DFT results

LaMgGeH (P-6m2)
functional: HSE06
mean atomic volume: 19 Å³ per atom

HfZr (P-6m2)
functional: r²SCAN
mean atomic volume: 22 Å³ per atom

Sr-åkermanite (strontium magnesium disilicate) (P-421m)
functional: r²SCAN
mean atomic volume: 14 Å³ per atom
lab value: volume 13.81 Å³/atom (293 K, diffraction)

ilmenite-type zinc metatitanate
functional: r2SCANh
mean atomic volume: 10 Å³ per atom

Ca3In2As4 (Pnnm)
functional: r2SCAN+rVV10
mean atomic volume: 25 Å³ per atom

thallium molybdate (C2/m)
functional: r2SCAN+rVV10
mean atomic volume: 19 Å³ per atom
lab value: Tl2MoO4 (P-3m1): volume 19.68 Å³/atom (350 K, diffraction)

YbNi2Al3 (P6/mmm)
functional: r²SCAN
mean atomic volume: 16 Å³ per atom

LuYRh4 (F-43m)
functional: r2SCAN+rVV10
mean atomic volume: 17 Å³ per atom